Simulation summary

compound & space group & system & expt. & method & remark & result \\
\hline
cubic Sr$_{2}$HfTiO$_{6}$ & Fm$\bar{3}$m, #225 & - & - & PBEsol & - & highest zone-centre vibration of the computed cell 855.3 cm⁻¹ \\
triclinic TeSe$_{5}$ & P1, #1 & - & - & PBEsol & - & lattice constant a 4.095 Å; lattice constant b 6.651 Å; lattice constant c 6.659 Å \\
HfZrP2Cl2 & Pm & sheet, 1 layer & - & HSE06@PBE & - & calculated smallest direct gap 2.852 eV \\
tetragonal Rb$_{5}$H$_{4}$Cl (001) surface & I4/mmm, #139 & thickness t = 9.3 Å & - & PBE+D3(BJ) & - & electron affinity 0.86 eV \\
SnPtS2Se2 & Pm & - & - & PET-MAD-S 1.6+D3(BJ) (machine-learned potential) & - & lowest optical phonon at the zone centre (negative if imaginary) 90.89 cm⁻¹ \\
FePtSi2 & P21 & - & - & PBE & doubtful: it includes the strain energy of another functional's geometry & formation energy -0.37 eV per atom \\
orthorhombic MoReS$_{4}$ & Pmma, #51 & Re$_\text{Mo}$[0] defect, 24-atom host supercell, chemical potentials taken from the elemental phases & - & LDA & doubtful: it includes the strain energy of another functional's geometry & formation energy 1.69 eV \\
trigonal BeZnSe$_{2}$ & P3m1, #156 & - & - & PET-OMat-S (machine-learned potential) & - & volume 20.4 Å³ per atom \\
trigonal Ga$_{2}$AlP$_{2}$As & P3m1, #156 & Te$_\text{As}$ defect, on 1 of 4 sublattice sites & - & revPBE+D3(BJ) & - & calculated widest gap near the Fermi level 1.318 eV; calculated gap between filled and empty levels 0.000 eV \\
CsRbH2 & R-3m & - & - & PET-OMAD-S+D3(BJ) (machine-learned potential) & - & volume 26.2 Å³ per atom \\
monoclinic Ge$_{3}$SeS$_{5}$ & C2, #5 & - & - & optB88-vdW & doubtful: it includes the strain energy of another functional's geometry & energy of mixing from GeSe2 and GeS2 in the Fdd2 structure 6.821 meV/atom \\
orthorhombic CdAlInO$_{4}$ & Imma, #74 & - & - & HSE06@PBE & - & calculated band gap 2.83 eV \\
monoclinic HZO (HfZrO$_{4}$) & P2$_{1}$/m, #11 & (010)-oriented surface, thickness t = 3.6 Å & - & HSE06@PBE & - & electron affinity 1.93 eV \\
trigonal ScGa$_{2}$AlN$_{4}$ & P3m1, #156 & V$_\text{Al}$[0] defect, supercell size: 32 atoms & - & PBE & - & mean outward shift of the defect site's first shell of neighbours 0.252 Å; largest shift of a host atom 0.274 Å \\
rhombohedral zinc tin nitride (ZnSnN$_{2}$) & R3m, #160 & V$_\text{Sn}$[0] defect, 28-atom host supercell, chemical potentials taken from the elemental phases & - & RPBE & doubtful: it includes the strain energy of another functional's geometry & formation energy 4.52 eV \\
monoclinic Mg$_{3}$PAs & Pm, #6 & Al$_\text{Mg}$ defect (site 2 of 3), on 1 of 18 sublattice sites & - & PBEsol & - & lattice constant a 4.202 Å; lattice constant b 4.337 Å; lattice constant c 6.182 Å; mean distance from the doped site to its 4 nearest neighbours 2.493 Å; change in volume per atom -0.893 % \\
fluorite-type CoSi2 & Fm-3m & (311) surface, 9.6 Å film & - & PBEsol & - & mean distance to the nearest neighbour 2.271 Å; distance between the film's outermost nuclei 8.565 Å; shortest distance between two atoms 2.246 Å \\
tetragonal KMgAs & P4/nmm, #129 & V$_\text{As}$[0] defect, 24-atom host supercell, chemical potentials taken from the elemental phases & - & vdW-DF & doubtful: it includes the strain energy of another functional's geometry & formation energy 4.09 eV \\
cubic SrTiO3 & Pm-3m & - & volume = 11.91 Å³/atom (diffraction) & PBEsol & - & volume 11.8 Å³ per atom \\
rammelsbergite (NiAs2) & Pnnm & Co substituting for Ni, 1 in 8 & - & PBE & doubtful: it includes the strain energy of another functional's geometry & substitution energy -0.12 eV \\
MoWN2 & P-6m2 & (11-20) surface, 4.3 Å film & - & r2SCAN & - & surface energy 2.17 J/m² \\
orthorhombic CaAg (001) surface & Cmcm, #63 & thickness t = 9.4 Å & - & PBE & - & surface energy 0.64 J/m² \\
tetragonal ZrTiN$_{2}$ (110) surface & P4/mmm, #123 & thickness t = 6.7 Å & - & PBE & - & density of states within about 0.2 eV of the Fermi level 0.442 states/eV per atom \\
LiPdGa2 & Fm-3m & (110) surface, 8.8 Å film & - & optB88-vdW & - & work function 3.86 eV \\